Simulation summary

At the PBE+U level, orthorhombic CsVF$_5$ (Pmc2$_1$, #26) shows a largest spin moment on one atom of 0.980 μB.
According to PBE+U, monoclinic PbCoAsO$_5$ (C2/m, #12) has a largest spin moment on one atom of 2.940 μB.
At the PBEsol level, inverse Heusler Mn$_2$CoAl (remark: doubtful) shows a largest spin moment on one atom of 2.416 μB.
According to HSEsol, tetragonal vanadium dioxide (I4$_1$/amd, #141) has a largest spin moment on one atom of 1.022 μB.
According to LDA, cubic Tm$_4$CdHgS$_8$ (F$\bar{4}$3m, #216) has a largest spin moment on one atom of 1.587 μB.
According to PBEsol, cubic MoAl$_2$ (Fm$\bar{3}$m, #225) (remark: doubtful) has a largest spin moment on one atom of 0.576 μB.
At the PBE+U level, Rb2BaV4O12 (P4/mmm) shows a largest spin moment on one atom of 0.000 μB.
At the PBE level, NaMn2InTe4 (I-42m) (+4.5% uniaxial strain along [110], other dimensions held) shows a largest spin moment on one atom of 4.178 μB, an energy relative to the unstrained cell of 8.929 meV/atom and a uniaxial stress, positive in tension of 1.856 GPa.
In the lab, YCrO3 (orthorhombic perovskite, Pnma) shows an ordered moment of 3 μB (for Cr, neutron diffraction). According to AM05, perovskite yttrium chromite (spins alternating (001) planes) has a largest spin moment on one atom of 2.556 μB.
At the PBE+D3(BJ) level, trigonal VNb$_3$S$_4$Se$_4$ (P$\bar{3}$m1, #164) (+2% biaxial strain in the (0001) plane, other dimensions held) (remark: doubtful) shows a largest spin moment on one atom of 0.818 μB.
According to PBEsol, Ca2Ti2MnO8 (C2/m) (-1% biaxial strain in the (001) plane) has a largest spin moment on one atom of 2.389 μB, an energy relative to the unstrained cell of 1.510 meV/atom and a mean in-plane stress, positive in tension of -2.073 GPa.
At the PBE+U level, MnPd3O4 (Pm-3n) shows a largest spin moment on one atom of 4.650 μB.
At the LDA level, monoclinic TiFe$_5$Co$_6$ (P2/m, #10) (+0.75% shear strain between [001] and [010]) shows a largest spin moment on one atom of 2.580 μB, an energy relative to the unstrained cell of 0.233 meV/atom and a shear stress of 0.944 GPa.
According to PBE, a 2D slab of vanadium disulfide has a largest spin moment on one atom of 0.809 μB, a density of states within about 0.2 eV of the Fermi level of 0.392 states/eV per atom and a spin polarisation near the Fermi level of -9.40 %.
Experiment gives K2MnS2 (Ibam) an ordered moment of 2.279 μB (orthorhombic K2MnS2 type, single crystal, for Mn, 4 K, single-crystal neutron diffraction). At the PBE0 level, K2MnS2 (Ibam) (remark: not the ground state) shows a largest spin moment on one atom of 4.295 μB.
At the PBE+U level, MnK<sub>2</sub>RbF<sub>7</sub> (#127) shows a largest spin moment on one atom of 2.960 μB.
At the PBEsol level, tetragonal In$_2$MnZrTe$_4$ (I$\bar{4}$2m, #121) shows a largest spin moment on one atom of 3.977 μB.
At the r²SCAN level, PbSbVO5 (P-1) shows a largest spin moment on one atom of 0.000 μB.
According to HSE06, orthorhombic VAsF (Cmmm, #65) (remark: not the ground state) has a largest spin moment on one atom of 1.921 μB.
According to r²SCAN, tetragonal Li$_4$Mn$_4$PAs$_3$ (P4mm, #99) has a largest spin moment on one atom of 3.546 μB.
According to PBEsol, monoclinic MnZnS$_2$ (Cm, #8) (-0.75% biaxial strain in the (001) plane) has a largest spin moment on one atom of 3.973 μB, an energy relative to the unstrained cell of 0.777 meV/atom and a mean in-plane stress, positive in tension of -0.795 GPa.
According to r²SCAN, tetragonal Rb$_2$CdFeF$_6$ (P4/mmm, #123) has a largest spin moment on one atom of 3.680 μB.
At the LDA level, monoclinic NiSnV$_2$O$_8$ (C2/m, #12) shows a largest spin moment on one atom of 1.511 μB.
According to r²SCAN, cubic CsRbMnF$_6$ (F$\bar{4}$3m, #216) has a largest spin moment on one atom of 2.777 μB.
At the HSE06 level, a 2D slab of VSSe (remark: doubtful: the run may have ended in a false, metastable or unconverged electronic or spin state) shows a largest spin moment on one atom of 1.268 μB.
At the HSE06 level, Ba3CaMn4O12 (P-3m1) (remark: not the ground state) shows a largest spin moment on one atom of 3.018 μB.
According to PBE, YFe10Ge2 (Immm) has a largest spin moment on one atom of 2.470 μB.
In experiments on unstrained NiO (Fm-3m), the ordered moment is 2 μB (for Ni, bulk). At the r²SCAN level, NiO (Fm-3m) (-1.6% biaxial strain in the (110) plane) (remark: not the ground state) shows a largest spin moment on one atom of 1.694 μB.
At the PBE level, cubic Sr$_2$MnFeO$_6$ (Fm$\bar{3}$m, #225) (at 2.5 GPa) shows a largest spin moment on one atom of 2.863 μB.
According to LDA, a 2D slab of CoNiBr$_4$ (+0.75% biaxial strain in its plane) has a largest spin moment on one atom of 2.279 μB, an energy relative to the unstrained cell of 0.817 meV/atom and a mean in-plane stress, positive in tension of 0.477 N/m.
In the lab, unstrained CrBr3 (rhombohedral BiI3 type, R-3) shows an ordered moment of 2.83 μB (for Cr, polarized neutron diffraction). At the rev-vdW-DF2 level, rhombohedral chromium tribromide (-1% uniaxial strain along [1-100]) shows a largest spin moment on one atom of 2.902 μB, an energy relative to the unstrained cell of 0.495 meV/atom and a uniaxial stress, positive in tension of -0.556 GPa.
At the PBE+U level, monoclinic Mg$_2$NiZn$_7$O$_{10}$ (Cm, #8) shows a largest spin moment on one atom of 1.810 μB.